DFT results

Pt₃Co (space group Pm3̄m, cubic), under uniaxial strain of -1% in the [001] direction | LDA+SOC | total magnetic moment per atom: 0.63 μB per atom; vs experimental value: unstrained Co0.25Pt0.75 (Pm-3m): saturation moment per atom = 0.61 μB
Ni₂Ge (space group P6₃/mmc, hexagonal), under uniaxial strain of -1.6% in the [112̄0] direction | rSCAN | density of states within about 0.2 eV of the Fermi energy: 0.580 states/eV per atom